In experiments on unstrained CaTe (Fm-3m), the optical gap is 4.1 eV. With DFT-HSE06, we obtain for CaTe (space group #194) (+0.5% uniaxial strain along [1-100]) a computed band gap of 2.47 eV.

Calculations on AlGaS4Sr (space group #125) with DFT-PBEsol yield a formation energy of -1.34 eV/atom.

With rSCAN, we obtain for Cu2GaBiO6 (space group R3) (remark: doubtful: it includes the strain energy of another functional's geometry) a formation energy of -1.07 eV/atom.

With OFR2, we obtain for Ni4S3Te (space group #6) a density of states within about 0.2 eV of the Fermi level of 0.732 states/eV per atom.